Within PBEsol, at 300 K with vibrations, pyrite-type OsTe2 is found to have a finite-temperature volume V at room temperature (DFT-PBEsol, vibrations included) of 21.90 Å3/atom. Experimentally, it has a volume of 21.81 Å³/atom (diffraction).